Simulation summary

| Formula | Symmetry | Case | Theory | Remark | Result | expt. |
|---|---|---|---|---|---|---|
| WNbS3Se | Pmm2 | - | PBE+D3(BJ) | - | V/N 18.6 Å^3/atom | - |
| Heusler SnMnNi2(110) surface | - | 8.6 Å thick | MACE-MPA-0 (machine-learned potential) | - | surface energy γ 1.28 J m⁻² | - |
| β-Si3N4(0001) surface | - | 4.4 Å thick | DFT-PBE | - | EA 4.62 eV | Si3N4 (amorphous): electron affinity 2.1 eV |
| ordered Sb2Se0.5S2.5 | - | freestanding sheet | PET-OMAD-S (machine-learned potential) | - | ΔHf -0.24 eV atom⁻¹ | - |
| Pb2F2ClBr | P4mm | V_F× defect, 24 atoms per supercell, pure elements as reference | SevenNet-l3i5 (machine-learned potential) | - | formation energy E_f 4.13 eV | - |
| rhombohedral WS2 | - | - | vdW-DF | - | V/N 19.8 Å^3/atom | volume 17.74 Å³/atom (diffraction) |
| ZrBr2Cl2 | P2 | - | MACE-MPA-0+D3(BJ) (machine-learned potential) | - | alloy formation enthalpy from the P2/c parent compounds ZrCl4 and ZrBr4 -0.962 meV atom⁻¹ | - |
| ordered Sn0.5Ge0.5Se2 | P2/m | - | r²SCAN+D3(BJ) | - | lattice parameter a 6.163 Å; lattice parameter b 3.710 Å; lattice parameter c 6.447 Å | - |
| SnPb2Se2Te(010) surface | Imm2 | 9.3 Å thick | DFT-PBEsol | - | ionization potential 4.28 eV | - |
| HfPbSrBaO6 | F-43m | - | DFT-PBEsol | - | volumetric mass density 8.020 g cm⁻³; avg. NN distance rNN 2.236 Å; lattice parameter a 8.365 Å; average distance from Ba to its 12 nearest neighbors 2.958 Å; average distance from Sr to its 12 nearest neighbors 2.958 Å | - |
| Ti3InO6 | R3 | - | DFT-PBE | - | calculated band gap 0.00 eV | - |
| ordered Hf0.5Zr0.5S2 | C2/m | freestanding sheet, 1-layer-thick film | rev-vdW-DF2 | - | ionization potential 6.54 eV | - |
| HfO2(100) surface | Pca2_1 | 10.5 Å thick | PET-MAD-S 1.6 (machine-learned potential) | - | surface energy γ 1.52 J m⁻² | - |
| Cd2Hg2SeTe3 | R3m | In substituting for Hg (next to 4 Te), 1 in 8 | r²SCAN+D4 | doubtful: it includes the strain energy of another functional's geometry | ΔE_sub -0.29 eV | - |
| ordered Al0.5In0.5CuO2(11-20) surface | P-3m1 | 6.2 Å thick | DFT-r2SCAN | - | calculated minimum direct band gap 0.723 eV | - |
| ordered Ga0.75Al0.25P0.5Sb0.5 | Cm | Cu_i× defect, 32-atom simulation cell | DFT-r2SCAN | - | calculated largest Eg near the Fermi energy 0.310 eV; calculated energy gap between occupied and unoccupied states 0.000 eV | - |
| CsCl-type LiAg | Pm-3m | (110) surface, 8.8 Å film | LDA (VWN) | doubtful: it includes the strain energy of another functional's geometry | surface energy γ 0.83 J m⁻² | - |
| CaCN2 | R-3m | V_C× defect, 52-atom simulation cell | r²SCAN+rVV10 | - | total magnetization of the cell 2 Bohr magnetons; largest atomic spin magnetic moment 0.355 Bohr magnetons | - |
| SiC | C2/m | (100) surface, 5.0 Å film | DFT (LDA) | doubtful: it includes the strain energy of another functional's geometry | surface energy γ 2.00 J m⁻² | SiC (hexagonal, P63mc): mean surface energy 3 J/m² |
| ZnTe | I-4m2 | I substituting for Te, under -1.2% of biaxial strain in the (001) plane, 12.5% I | DFT-PBE | - | lattice parameter a 4.318 Å; lattice parameter c 6.442 Å; average of the 4 shortest interatomic distances from the doping site 2.875 Å; relative variation of the volume per atom 2.944 % | - |
| Ti2HfN3(001) surface | Immm | 13.7 Å thick | DFT-PBEsol | - | density of states within about 0.2 eV of the Fermi energy 0.364 states/eV per atom | - |
| ordered Ga0.5Al0.5Sb(100) surface | P-4m2 | 19.6 Å thick | HSE06@PBE | - | ionization potential 4.93 eV | - |
| CdNaP | P6_3mc | P_i× defect, 24 atoms per supercell, pure elements as reference | MACE-MPA-0 (machine-learned potential) | - | formation energy E_f 0.65 eV | - |
| BaSrZrTiO6 | Pmm2 | - | DFT-PBEsol | - | Hill shear modulus 85.78 GPa; VRH-averaged elastic modulus E 215.5 GPa; max. Γ phonon freq. (computed cell) 777.1 1/cm; VRH Poisson's ratio 0.256; polycrystalline longitudinal sound velocity 6.785 km s⁻¹; transverse elastic wave velocity in the polycrystal 3.886 km s⁻¹ | - |